Computed values

Formula, Space group, System, Functional, Result, experimental value
orthorhombic ordered Hf0.5Ti0.5Si, Pmc21, biaxially strained by -1% in the (001) plane, PBE, "density of states within about 0.2 eV of the Fermi level 0.280 states/eV per atom; energy relative to the unstrained cell 2.892 meV/atom; mean in-plane stress, positive in tension -2.818 GPa", -
orthorhombic B2Mg3O6, Pnnm, biaxially strained by +0.75% in the (010) plane, PET-MAD-S 1.6 (machine-learned potential), volume 9 Å³/atom, unstrained B2Mg3O6 (Pnnm): volume 9.29 Å³/atom (diffraction)